Computed values

Formula & Space group & Case & Functional & Remark & Result & measured \\
\hline
CsScSe$_{2}$ & No. 166 & - & DFT (r2SCAN) & - & volumetric mass density 4.76 g/cm³; decomposition energy ΔE$_{d}$ (compound minus competing phases) -9 meV/atom; cohesive energy per atom 4.28 eV per atom & - \\
Ga$_{3}$Si$_{6}$P$_{3}$N$_{16}$ & No. 1 & - & r2SCAN, Reuss's bound at 300 K & - & bulk modulus (Reuss bound) at 300 K calculated with r²SCAN 216.1 GPa & - \\
MgBe$_{2}$O$_{3}$ & No. 36 & (010) surface & DFT (r2SCAN) & - & surface formation energy 1.38 J m⁻² & - \\
Na3Se4 & Pm & - & r2SCAN+rVV10 & - & heat of formation -0.83 eV per atom & - \\
NbTcN & No. 129 & spin-orbit: if heavy & anisotropic Eliashberg theory in r2SCAN & - & superconducting transition temperature from anisotropic Eliashberg theory in r2SCAN, including any correction for spin-orbit coupling 6.1 K & - \\
Os$_{3}$Al$_{2}$Ge$_{2}$Si & No. 118 & (103) surface & DFT (r2SCAN) & may be polar & surface formation energy 2.01 J m⁻² & - \\
LiTaRhIn & No. 216 & - & DFT (r2SCAN) & - & mean atomic volume 15.6 Å³/atom & - \\
Ca$_{2}$Co$_{2}$O$_{5}$ & No. 62 & - & r2SCAN+U+rVV10 & - & mean atomic volume 11.8 Å³/atom & Ca2Co2O5 (Pbcm): volume = 11.94 Å³/atom (100 K, diffraction) \\